CaV2O5 (Pmmn): calculated and measured properties

Highest zone-center phonon (calculated without LO-TO splitting). Calculations give 943.1 cm⁻¹ with DFT-r2SCAN, 929 cm⁻¹ with PBEsol+U, 943 cm⁻¹ with r2SCAN+U, 915.1 cm⁻¹ with DFT-PBEsol and 897.5 cm⁻¹ with PET-OMat-S (machine-learned potential). Measurements give 956 cm⁻¹ (unpolarized infrared reflectivity).